Crystal	Symmetry	Case	measured	Functional	Remark	Result
SnPbGe2	Pmm2	-	-	PBEsol	-	average volume per atom 24.0 Å^3/atom
Cd3S2Te	C2/m, monoclinic	strained +0.75% in shear between [010] and [100]	-	MACE-MPA-0 (machine-learned potential)	-	ΔE vs. the undeformed cell -0.085 meV atom⁻¹; τ 0.126 GPa
Pd2Au3Bi2Si3	P2/m, monoclinic	-	-	PBEsol	-	mean distance d_avg of the 10 nearest atoms from the Bi site 3.131 Å
Ag4In7Sb	R3m, rhombohedral	-	-	PBE	-	theoretical Eg 0.00 eV
cubic perovskite CaSnO3	Pm-3m, cubic	-	-	r2SCAN0	-	theoretical minimum direct energy gap 5.857 eV
PtPd5Ge2Si	Pm, monoclinic	-	-	MACE-MPA-0 (machine-learned potential)	-	E_form -0.57 eV atom⁻¹
RbSnBr3	Pm-3m, cubic	(111)-plane biaxial strain: +0.5%	-	GW (G0W0 from PBE)	-	theoretical Eg 1.24 eV
Li4NCl	R-3m, rhombohedral	-	a = 3.662, c = 19.772 Å (powder)	PBEsol	-	unit-cell edge length a 3.612 Å; lattice constant c 19.62 Å; calculated density 1.735 g/cm3; mean nearest-neighbour distance 2.068 Å; minimum first-shell distance around Cl 2.492 Å; maximum first-shell Cl–neighbour separation r_max 2.492 Å
α-quartz SiO2	P3_221, trigonal	-	volume 12.56 Å³/atom (diffraction)	PBE+D3(BJ)	-	average volume per atom 11.9 Å^3/atom
AlSb	F-43m	-	highest zone-centre phonon 319 cm⁻¹ (infrared reststrahlen reflectivity)	LDA	without LO-TO splitting	top zone-centre optical mode 322 cm^-1
Fe6Co	C2/m, monoclinic	under biaxial strain of +1.6% in the (001) plane, other dimensions fixed	-	EAM (force field)	-	ΔE vs. the undeformed cell 7.604 meV atom⁻¹; mean in-plane stress (negative in compression) 6.290 GPa
Cd3Se2Te	P3m1, trigonal	-	-	HSE06	-	theoretical minimum direct energy gap 0.680 eV
Pb2SeTe	P3m1, trigonal	-	-	MACE-MPA-0 (machine-learned potential)	-	average volume per atom 41.4 Å^3/atom
B-Ta2O5	-	2 GPa	Ta2O5 (Amm2) at ambient pressure: band gap 4.0 eV (powder, diffuse reflectance)	HSE06@PBE	-	theoretical minimum direct energy gap 5.308 eV
Mn2Al2PbSi	P4mm, tetragonal	-	-	MACE-MPA-0 (machine-learned potential)	-	elastic stiffness coefficient c44 37.05 GPa; VRH Poisson's ratio 0.269; longitudinal sound speed in the polycrystalline material 4.540 km s⁻¹; vt (polycrystal) 2.553 km s⁻¹; Debye temperature derived from elastic moduli 332.4 K
Fe2Co2Pd	I4mm, tetragonal	(100)-plane biaxial strain: +0.75%	-	EAM (force field)	-	average volume per atom 12.0 Å^3/atom
La3RuAl2O9	P4/mmm, tetragonal	-	-	PBEsol	-	electronic density of states near the Fermi level (within about 0.4 eV) 0.190 states/eV per atom; spin polarization near EF -6.65 %; largest on-site spin moment 0.188 μB
antifluorite Mg2Pb	-	-	-	r2SCAN+D3(BJ)	-	theoretical Eg 0.30 eV
ZrSiC2	R3m	at 2.5 GPa	-	LAK	-	conduction-band effective mass 0.74 m_e
zinc-blende GaSb	-	uniaxial strain ∥ [001]: -0.8%	-	PBE+D3	-	lowest Γ-point phonon frequency excluding acoustic modes (imaginary reported as negative) 215.0 cm^-1
Fe2Pt3PdNi2	Pmm2, orthorhombic	uniaxial strain ∥ [001]: -2.4%	-	MACE-MPA-0 (machine-learned potential)	-	average volume per atom 13.7 Å^3/atom
InAuPdSb	F-43m, cubic	-	-	r2SCAN	-	calculated density 10.97 g/cm3; mean nearest-neighbour distance 2.983 Å; unit-cell edge length a 6.889 Å; mean distance d_avg of the 8 nearest atoms from the Sb site 2.983 Å
Zr3GeO8	Pmmm	-	-	PBE	-	compression modulus 192 GPa
InAl5P2As4	Pmm2, orthorhombic	-	-	PBEsol	-	conduction-band effective mass 0.30 m_e